Computed values

1. orthorhombic Na3BeAlSi2O8 (P21212): DFT (r2SCAN) volume 12 Å³/atom
2. orthorhombic Ba3BiO3Br3 (Pnma): a learned potential, on a structure that the potential relaxed and DFT didn't volume by a learned potential, on a structure that it relaxed and DFT didn't 27.10 Å³ per atom, formation energy by a learned potential, on a structure that it relaxed and DFT didn't -2.494 eV per atom, energy above rivals by a learned potential, on a structure that it relaxed and DFT didn't -42 meV per atom
3. AuSi2P3 (Cc): hybrid DFT (HSE06) calculated band gap 0.7 eV
4. tetragonal CdInAlTe4 (I-4): HSEsol volume 33 Å³/atom
5. ScPd2Pb (Fm-3m): DFT (PBE) volume 19 Å³/atom
6. monoclinic AgAuI2 (C2/m): hybrid DFT (HSE06) calculated band gap 2.5 eV
7. orthorhombic K2NaAlAs2 (Ibam): DFT (r2SCAN) density 2.84 g/cm³, energy above competing phases -62 meV/atom, cohesive energy 2.75 eV/atom [experimental value: density = 2.85 g/cm³ (orthorhombic, X-ray density)]
8. orthorhombic ordered HoOBr0.5Cl0.5 (Pmma): DFT (PBE) (remark: 4f levels left out) calculated least direct gap 4.71 eV
9. MnScTiO4 (C2/m): r2SCAN+U+rVV10 magnetic moment 0.0 μB/atom
10. La2SnTe3 (P42/nmc): r2SCAN with spin-orbit coupling spin splitting at the valence edge in r2SCAN 0.000 meV, Rashba coefficient of the valence edge in r2SCAN 0.00 eV Å, spin splitting at the conduction edge in r2SCAN 0.000 meV, Rashba coefficient of the conduction edge in r2SCAN 0.00 eV Å, valley splitting of the valence edge in r2SCAN 0.000 meV
11. triclinic Na3BS3 (P-1): DFT (PBE) volume 21 Å³/atom [experimental value: Na3BS3 (C2/c): volume = 20.90 Å³/atom (diffraction)]
12. tetragonal Ho2Pd3Sb2 (P-4m2): DFT (r2SCAN) formation energy -1.0 eV/atom
13. hexagonal CeBr3 (P63/m): DFT (r2SCAN) largest atomic moment 1.00 μB
14. AcIr4B4 (P42/n): DFT (r2SCAN) magnetic moment 0.0 μB/atom
15. orthorhombic MoMn2Al2Si4 (C222): DFT (r2SCAN) bulk modulus 194 GPa
16. orthorhombic SiHBr3 (P212121): hybrid DFT (HSE06) calculated band gap 5.7 eV
17. alpha-Bi2O3 (P21/c): r2SCAN+rVV10 shear modulus 33 GPa, Young's modulus 86 GPa [experimental value: Bi2O3 (β (tetragonal)): Young's modulus = 90 GPa (490 nm film on fused quartz, (021) oriented, nanoindentation)]
18. monoclinic Tl2BiF5 (P21/m): DFT (r2SCAN) magnetic moment 0.0 μB/atom
19. RhAsTe (P213): DFT (r2SCAN) centre of the filled Rh d states -2.67 eV
20. cubic CsFeO2: hybrid DFT (HSE06) calculated least direct gap 5.08 eV, density 4.73 g/cm³
21. Gd2FeCoI (P63/mmc): DFT (r2SCAN) magnetic moment 2.4 μB/atom
22. LiClO4 (P-43m): hybrid DFT (HSE06) magnetic moment 0.0 μB/atom
23. perovskite Ti3AlC: DFT (r2SCAN) density 4.19 g/cm³, energy above competing phases -10 meV/atom, cohesive energy 5.72 eV/atom, states at Fermi level 0.53 per eV per atom
24. WO3 (R3c): hybrid DFT (HSE06) calculated band gap 3.6 eV [experimental value: WO3 (P21/c): band gap = 2.7 eV (indirect)]